{"compound": "rock-salt SnTe", "space_group": "Fm-3m", "system": "neutral Sn-on-Te antisite, 32-atom cell", "method": "PBE0", "largest on-site spin moment [μ_B]": 0.268}
{"compound": "GaS", "space_group": "R-3m", "system": "sheet, 2 layers", "method": "r2SCAN+D3(BJ)", "energy of cleavage [J/m^2]": 0.28}
{"compound": "Al2NP", "space_group": "R3m, rhombohedral", "system": "(11-20) slab, film thickness 5.2 Å", "method": "rSCAN", "ionisation energy [eV]": 5.46}
{"compound": "ordered Ca0.75Sr0.25", "space_group": "Pm-3m, cubic", "system": "(111) slab, film thickness 12.9 Å", "method": "r2SCAN+D4", "E_vac − EF [eV]": 2.96}
{"compound": "anatase-type ZrO2", "space_group": "I41/amd", "method": "MACE-MPA-0 (machine-learned potential)", "atomic volume [A^3/atom]": 15.0, "lab value": "ZrO2 (P21/c): volume = 11.70 Å³/atom (diffraction)"}
{"compound": "KLaC2O6", "space_group": "Pmn2_1, orthorhombic", "system": "(100) slab, film thickness 10.2 Å", "method": "PBE", "ionisation energy [eV]": 5.84}
{"compound": "zincblende cadmium sulfide", "space_group": "F-43m, cubic", "system": "(110) slab, film thickness 8.3 Å", "method": "GLLB-SC", "calculated lowest direct bandgap [eV]": 3.181, "lab value": "bulk CdS (cubic, F-43m): band gap = 2.41 eV"}
{"compound": "Mg4AlSb (magnesium aluminum antimonide)", "space_group": "R-3m, rhombohedral", "method": "SCAN", "remark": "doubtful", "average DOS within approximately ±0.4 eV of the Fermi level [states/eV per atom]": 0.183}
{"compound": "ordered MoS1.5Se0.5", "space_group": "C2/m, monoclinic", "system": "2D form, 1 monolayer", "method": "PBE+D3(BJ)", "average nearest-neighbor distance [Å]": 2.421, "z_max − z_min of the atomic positions [Å]": 3.294, "unit cell dimension a [Å]": 3.184, "lattice parameter b [Å]": 5.510}
{"compound": "ordered Si0.875Ge0.125", "space_group": "P-43m, cubic", "system": "P-on-Ge substitution (PGe), 1/4 substitution", "method": "PW91", "remark": "doubtful", "total spin magnetic moment of the cell [μ_B]": 0.001, "largest on-site spin moment [μ_B]": 0.000}
{"compound": "RbLuOS", "space_group": "R3m, rhombohedral", "system": "(11-20) slab, film thickness 7.4 Å", "method": "r2SCAN", "ionisation energy [eV]": 4.43}
{"compound": "GeSi5N8", "space_group": "I-4", "system": "neutral N vacancy (next to 3 Si), 28-atom cell", "method": "PBEsol", "remark": "doubtful", "total spin magnetic moment of the cell [μ_B]": 0.484, "largest on-site spin moment [μ_B]": 0.078}
{"compound": "ordered Sn0.75Si0.25O2", "space_group": "C2/m, monoclinic", "system": "neutral Sn vacancy (VSn) (site 1 of 2), simulation box of 36 atoms", "method": "PBEsol", "total spin magnetic moment of the cell [μ_B]": 3.977, "largest on-site spin moment [μ_B]": 0.662}
{"compound": "rocksalt aluminum nitride", "system": "(001) slab, film thickness 18.2 Å", "method": "r2SCAN+rVV10", "ionisation energy [eV]": 4.90, "lab value": "AlN (P63mc): ionisation energy = 9.5 eV (air-exposed epitaxial film, unchanged after sputter and anneal, synchrotron ARUPS)"}
{"compound": "cadmium hafnate", "space_group": "R32, rhombohedral", "method": "LDA", "remark": "doubtful: it includes the strain energy of another functional's geometry", "formation energy [eV atom⁻¹]": -2.79}
{"compound": "TiTaNb2C4 (titanium tantalum niobium carbide)", "space_group": "P4mm, tetragonal", "system": "(110) slab, film thickness 8.8 Å", "method": "r2SCAN", "average nearest-neighbor distance [Å]": 2.116, "height difference between the highest and lowest nuclei in the film [Å]": 6.759, "minimum nearest-neighbour distance [Å]": 2.034}
{"compound": "α-iron", "system": "(111) slab, film thickness 5.7 Å", "method": "PBEsol", "average DOS within approximately ±0.2 eV of the Fermi level [states/eV per atom]": 1.140, "spin polarization around the Fermi energy [%]": -62.00, "largest on-site spin moment [μ_B]": 3.080}
{"compound": "SnGeSi2O8", "space_group": "C2", "system": "neutral O vacancy (site 2 of 4), 24-atom cell", "method": "PBE", "largest displacement of a host atom [Å]": 0.483}
{"compound": "KLaTi2O6", "space_group": "I-42m", "system": "(100) surface, 5.5 Å film", "method": "PBE", "ionisation energy [eV]": 4.98}
{"compound": "ordered Sc0.5In0.5N", "space_group": "P3m1, trigonal", "system": "(11-20) slab, film thickness 7.1 Å", "method": "optB88-vdW", "CBM depth below vacuum [eV]": 3.57}
{"compound": "Ga3B3As2N4", "space_group": "Cm, monoclinic", "method": "PBEsol", "mass density [g cm⁻³]": 5.577, "average nearest-neighbor distance [Å]": 1.766, "unit cell dimension a [Å]": 5.385, "lattice parameter b [Å]": 9.494, "cell length c [Å]": 5.213, "conventional unit cell angle β [°]": 90.80}
{"compound": "MoNbSe4 (molybdenum niobium selenide)", "space_group": "P-6m2, hexagonal", "system": "Bi-on-Mo substitution (BiMo), 1/4 substitution", "method": "SevenNet-l3i5 (machine-learned potential)", "remark": "doubtful: it includes the strain energy of another functional's geometry", "substitution energy [eV]": 3.36}
{"compound": "ScBS2O", "space_group": "Cc", "method": "MACE-MPA-0 (machine-learned potential)", "bulk modulus B [GPa]": 93}
{"compound": "Ba-Hf-Al compound BaHfAl4", "space_group": "F-43m, cubic", "system": "Ti-on-Hf substitution (TiHf), 1/4 substitution", "method": "r2SCAN", "remark": "doubtful: it includes the strain energy of another functional's geometry", "substitution energy [eV]": 0.38}